DFT (r2SCAN) predicts that rhombohedral NaPbP₂Se₆ (space group R3) has a volume of 27.6 Å³ per atom.
r2SCAN+D3 gives cubic Sr (strontium) (space group Fm3̄m) (non-spin-polarized) a volume of 55.5 Å³ per atom. In the lab, Sr (Fm-3m) shows a volume of 56.32 Å³/atom (diffraction).
DFT (r2SCAN) gives cubic HfAuIn (space group F4̄3m) a volume of 22.1 Å³ per atom.
DFT-PBE gives tetragonal BaAs (space group P4₁2₁2) a volume of 38.0 Å³ per atom.
r2SCAN+rVV10 predicts that rhombohedral ReOs₃Si₃As (space group R3) has a volume of 14.0 Å³ per atom.
DFT (r2SCAN) gives MAX-phase Mo₂GaC a volume of 13.3 Å³ per atom.
DFT (r2SCAN) predicts that hexagonal sodium bismuthide (space group P6₃/mmc) has a volume of 30.7 Å³ per atom.
DFT-PBE predicts that antiperovskite Sc₃InB (space group Pm3̄m) has a volume of 20.6 Å³ per atom. In experiments on Sc3InB (Pm-3m), the volume is 18.96 Å³/atom (diffraction).
DFT (r2SCAN) predicts that NdFeNi3B (space group Cmmm) has a volume of 13.0 Å³ per atom.
r2SCAN+U gives rhombohedral NiMnRh₂O₆ (space group R3) a volume of 10.1 Å³ per atom.
r2SCAN+U gives Ba4FeO5 (space group Cmcm) a volume of 19.7 Å³ per atom.
r2SCAN+U+rVV10 gives trigonal NaVMoCl₆ (space group P312) a volume of 24.7 Å³ per atom.
DFT (r2SCAN) gives Hf3Sn (space group Pm-3m) a volume of 21.5 Å³ per atom.
DFT (r2SCAN) predicts that orthorhombic Cs₂S (cesium sulfide) (space group Pbca) has a volume of 42.0 Å³ per atom. As measured, Cs2S (Pnma) has a volume of 39.93 Å³/atom (diffraction).
DFT (r2SCAN) predicts that Lu7Ni2B4C7 (space group I4/mmm) has a volume of 12.7 Å³ per atom.
DFT (r2SCAN) predicts that tetragonal Nb₂RuB₂ (space group P4/mnc) has a volume of 11.8 Å³ per atom.
DFT (r2SCAN) gives tetragonal HfOCl₂F (space group P4₂/mmc) a volume of 24.3 Å³ per atom.
DFT-PBE gives MgAl2S4 (space group I-42m) a volume of 22.3 Å³ per atom. As measured, MgAl2S4 (Pnma) has a volume of 19.10 Å³/atom (diffraction).
DFT-PBE gives cubic CsBaBi (space group F4̄3m) a volume of 56.0 Å³ per atom.
r2SCAN+U predicts that cubic NiCrF₆ (space group Fm3̄m) has a volume of 13.8 Å³ per atom.
hybrid DFT (HSE06) predicts that tetragonal La₃LuO₄Cl₄ (space group P4mm) has a volume of 18.8 Å³ per atom.
DFT (r2SCAN) predicts that tetragonal ThUN₂ (space group I4₁/amd) has a volume of 16.2 Å³ per atom.
DFT-PBE gives cubic UAs₂ (uranium diarsenide) (space group Fm3̄m) a volume of 24.0 Å³ per atom. When UAs2 (P4/nmm) is measured, the volume is 21.15 Å³/atom (diffraction).
r2SCAN+U gives RbMnCl3 (space group P63/mmc) a volume of 27.2 Å³ per atom.
DFT (r2SCAN) gives orthorhombic YPtIn (space group Pnma) a volume of 21.8 Å³ per atom.
DFT (r2SCAN) gives L12 Fe₃Ni a volume of 11.7 Å³ per atom.
DFT (r2SCAN) gives MgIrO4 (space group I41md) a volume of 10.8 Å³ per atom.
r2SCAN+rVV10 predicts that monoclinic CoFe₂S₆ (space group P2₁) has a volume of 13.6 Å³ per atom.
DFT (r2SCAN) gives tetragonal LiHS (lithium hydrosulfide) (space group P4/nmm) a volume of 17.1 Å³ per atom. In the lab, LiHS (Ama2) shows a volume of 15.90 Å³/atom (diffraction).
DFT-PBE gives Rb7Au5O2 (space group Immm) a volume of 33.5 Å³ per atom. Measurements on it find a volume of 31.26 Å³/atom (diffraction).
DFT-PBEsol predicts that Sc6FePb2 (space group P-62m) has a volume of 21.9 Å³ per atom.
DFT-PBE gives Gd₂NiMnO₆ double perovskite a volume of 11.3 Å³ per atom.